Task: estimate the HSE06 result for Hg3Cs2I8 [Cm, #8] (remark: it relaxed far from the starting structure).
Answer: a 7.628 Å, b 22.612 Å and unit cell parameter beta 109.03 degrees

Task: estimate the vdW-DF2 result for GaNb4S8 [F-43m].
Answer: a 10.319 Å
When it is measured, a = 9.985 Å (293 K, diffraction).

Task: estimate the RPBE result for Ni3TeO6 [R3, #146].
Answer: a 5.198 Å and unit-cell parameter c 14.140 Å
As measured, it has a = 5.109, c = 13.767 Å (292 K, diffraction).

Task: estimate the r2SCAN+D3 result for chalcopyrite MnGeP2 (remark: D3 may have made this false).
Answer: a 5.547 Å and unit-cell parameter c 10.511 Å

Q: What does revTPSS give for Nd2Te3 [Pnma, #62]?
A: The a is 12.308 Å, the b is 4.402 Å and the unit-cell parameter c is 11.864 Å.
Experimentally, Nd2Te3 (Pnma) has a = 12.186, b = 4.387, c = 11.869 Å (153 K, diffraction, on the paper's own axes).

Task: estimate the r2SCAN+rVV10 result for orthorhombic CrAg2O4.
Answer: a 9.953 Å, b 6.915 Å and unit-cell parameter c 5.442 Å
As measured, CrAg2O4 (Pnma) has a = 10.063, b = 7.029, c = 5.54 Å (on the paper's own axes).

Q: What does revTPSS give for PtHg [P4/mmm]?
A: The a is 2.977 Å and the unit-cell parameter c is 3.862 Å.
Measurements on it find a = 2.971, c = 3.825 Å (diffraction).

Task: estimate the LAK result for SnCs2I6 double perovskite.
Answer: a 11.860 Å
As measured, it has a = 11.642 Å (cubic K2PtCl6 type, 300 K, powder XRD).

Task: estimate the HSE06 result for Pb2O3 [P21/c, #14].
Answer: a 7.603 Å, b 5.641 Å, unit-cell parameter c 7.865 Å and unit cell parameter beta 112.90 degrees

Q: What does r2SCAN give for GdLiF4 [I41/a, #88]?
A: The a is 5.208 Å and the unit-cell parameter c is 10.959 Å.

Q: What does rVV10 give for α-Tl?
A: The a is 3.587 Å and the unit-cell parameter c is 5.650 Å.
In the lab, it shows a = 3.45, c = 5.514 Å (hexagonal).

Q: What does revTPSS give for α-La2S3?
A: The a is 7.581 Å, the b is 4.157 Å and the unit-cell parameter c is 15.830 Å.
Measurements on it find a = 7.66, b = 4.22, c = 15.95 Å (diffraction, on the paper's own axes).